compound	space group	system	functional	remark	highest Γ-point phonon frequency [1/cm]	observed
rhombohedral MoSiC₂	R3m	-	DFT-PBEsol	without LO-TO splitting	778	-
orthorhombic SnSiO₄	Cmmm	-	DFT (r2SCAN)	without LO-TO splitting	859	-
trigonal Nb₂PtAl₃	P3m1	-	DFT-PBEsol	without LO-TO splitting	351	-
monoclinic Cd₄Hg₂S₃TeSe₂	Cm	(001) biaxial strain, ε = -2.4%	DFT-PBEsol	without LO-TO splitting	293	-
trigonal TaNb₂S₂Se₄	P3m1	-	r2SCAN+rVV10	without LO-TO splitting	376	-
trigonal SnSi₁₁	P3m1	-	DFT (r2SCAN)	without LO-TO splitting	501	-
scheelite-type CaMoO4	I41/a	-0.5% biaxial strain in the (110) plane	DFT-PBEsol	without LO-TO splitting	880	unstrained CaMoO4 (I41/a): highest zone-centre phonon 877 cm⁻¹ (Raman spectroscopy)
tetragonal Ca₄GeS₅	I4	-	DFT (r2SCAN)	without LO-TO splitting	258	-
tetragonal Ca₂OTe	P4/nmm	-	DFT (r2SCAN)	without LO-TO splitting	421	-
tetragonal lithium tetraiodoaluminate	I-4	-	hybrid DFT (HSE06)	without LO-TO splitting	340	-
A15 Mo₃Sn	-	(001) biaxial strain, ε = -1%	DFT (r2SCAN)	without LO-TO splitting	254	-
monoclinic calcium pyrovanadate	C2/m	-	PET-OMAD-S (machine-learned potential)	without LO-TO splitting	911	-
trigonal MgScCuP₂	P3m1	-	DFT-PBEsol	without LO-TO splitting	358	-
Sc2SiGe	Amm2	+2.25% shear strain between [010] and [001]	PET-OMAD-S (machine-learned potential)	without LO-TO splitting	340	-
La6Cu3Ni	Amm2	-0.5% uniaxial strain along [010]	DFT (r2SCAN)	without LO-TO splitting	121	-
monoclinic calcium pyroantimonate	C2/m	-	r2SCAN+D3(BJ)	without LO-TO splitting	860	-
BaRh	P63/mmc	-	DFT (r2SCAN)	without LO-TO splitting	285	-
tetragonal Ti₂InAlC	P4/mmm	-	PET-OMAD-S (machine-learned potential)	without LO-TO splitting	745	-
hexagonal YTiB₄	P6/mmm	-	hybrid DFT (HSE06)	without LO-TO splitting	824	-
delafossite PdCoO₂	R-3m	+1.5% axial strain in the [0001] direction	PET-OMat-S (machine-learned potential)	without LO-TO splitting	662	unstrained PdCoO2 (delafossite, R-3m): highest zone-centre phonon 730 cm⁻¹ (single crystal)
AgCuGa2O4	P-6m2	-1.2% biaxial strain in the (0001) plane	hybrid DFT (HSE06)	without LO-TO splitting	751	-
rhombohedral Mo₂Ru₄AgAl	R-3m	-	MACE-MPA-0 (machine-learned potential)	without LO-TO splitting	341	-
trigonal CsNaHgF₆	P312	-	SevenNet-0 (machine-learned potential)	without LO-TO splitting	335	-
cubic Mg₇Ga	Fm-3m	-	DFT-PBEsol	without LO-TO splitting	276	-
high-pressure orthorhombic iron tetraphosphide	-	-	DFT (LDA)	without LO-TO splitting	536	-
tetragonal K₂BaS₂	I4/mmm	-	PET-OMat-S (machine-learned potential)	without LO-TO splitting	228	-
orthorhombic La₂SSe₂	Immm	-	DFT-PBEsol	without LO-TO splitting	223	-
monoclinic antimony trioxide	P2₁/c	(010) biaxial strain, ε = -3.6%	rVV10	without LO-TO splitting	602	unstrained Sb2O3 (Pccn): highest zone-centre phonon 683 cm⁻¹ (by Raman scattering)
SC16 aluminum arsenide	-	-	PET-MAD-S 1.6+D3(BJ) (machine-learned potential)	without LO-TO splitting	374	AlAs (zinc blende, F-43m): highest zone-centre phonon 363 cm⁻¹ (Raman)
In5NAs3Sb	R3m	at 2 GPa	DFT-PBEsol	without LO-TO splitting	505	-
tetragonal V₄CoAg	P4/mmm	at the lattice parameters of Ti₄CoAg	DFT (r2SCAN)	without LO-TO splitting	259	-
cubic TiRuRhIn	F-43m	-	DFT-PBEsol	without LO-TO splitting	215	-